Benchmark for Pd3Bi2S2 (I213)

### Lattice constant a
| source | value | notes |
|---|---|---|
| DFT-r2SCAN | 8.39 Å | calculated |
| experiment | 8.31 Å | vymazalováite, cubic |
| experiment | 8.303 Å | 293 K, X-ray powder diffraction |